AgHg2AlSe4 in I-42m, interstitial N atom (N(i)) / r²SCAN+rVV10, against HSE06's band edges / donor CTL below the CB minimum 0.36 eV / acceptor level above the VBM 0.98 eV / depth of the defect's deepest level from the nearer band edge 0.36 eV
ScI3 in P63/mmc / r²SCAN+rVV10 / average volume per atom 45 Å^3/atom
Er2Mg3In3 in Pmmm / r²SCAN+rVV10 / bulk modulus 59 GPa
Cu2MgO4 in I41/amd / r²SCAN / calculated density 4.55 g/cm3 / ΔE vs. competing phases 46 meV per atom / cohesive energy 4.23 eV per atom
Bi3VO7 in P-1 / evGW0 from r²SCAN / evGW0 direct band gap 4.68 eV
Cd(HF2)2(011) slab in Fddd / band alignment in G0W0 (on r²SCAN's bands) / quasiparticle ionisation energy (IE) from G_0W_0 12.33 eV / G0W0 electron affinity 3.03 eV
Ga(IO3)3 in P63 / r²SCAN / formation energy from the elements -0.7 eV per atom
Ca2Mn3O8 in R-3m / r²SCAN / average volume per atom 12 Å^3/atom; vs expt.: Ca2Mn3O8 (C2/m): volume 11.53 Å³/atom (diffraction)
Ca3Al2N4(011) slab in P212121 / r²SCAN / E_surf 1.3 J m-2
GaSiO3 in P-31m, neutral O vacancy (V(O)) / r²SCAN / vacancy-induced change in total magnetic moment 0.00 μ_B
SmCuW2O8 in P-1 / r²SCAN / shear elastic modulus 45 GPa / E 118 GPa
HfWSi in Pnma / r²SCAN / bulk modulus 210 GPa
Nb3SI4Cl3 in P3m1 / r²SCAN+rVV10 / formation energy from the elements -1.2 eV per atom
In3PS3(01-14) slab in P3m1 / r²SCAN+rVV10 (remark: may be polar) / E_surf 0.6 J m-2
InAlSe3 in P61 / r²SCAN+rVV10 / shear elastic modulus 18 GPa / E 46 GPa
Mg2CdTeSe2 in Imm2 / G0W0 with spin-orbit coupling / computed Eg 2.9 eV
GeMoO4(20-1) slab in C2/m / r²SCAN / electron work function 5.3 eV
Ca7MgTi8O24(112) slab in I-4m2 / r²SCAN / E_surf 1.4 J m-2
spinel Cu2GeO4 / r²SCAN+rVV10 / maximum atomic magnetic moment μ_max 0.67 μ_B / μ_0M_s 0.00 T / min(E_non-FM) − EFM -21 meV per magnetic atom; vs expt.: ordered moment 0.89 μB (for Cu, 2 K, neutron powder diffraction)
η-carbide-type Ti4Cu2O / r²SCAN / shear elastic modulus 88 GPa / E 224 GPa
CaTh31 in Pm-3m / PBEsol / computed Eg 0.0 eV
W3Re(211) slab in Fm-3m / PBEsol / electron work function 4.5 eV
Li4Ni3Sn(PO4)4 in Pm / r²SCAN+U / average volume per atom 11 Å^3/atom
Pt3Ti(SO4)4 in P1 / r²SCAN / calculated density 5.45 g/cm3 / ΔE vs. competing phases 161 meV per atom / cohesive energy 4.45 eV per atom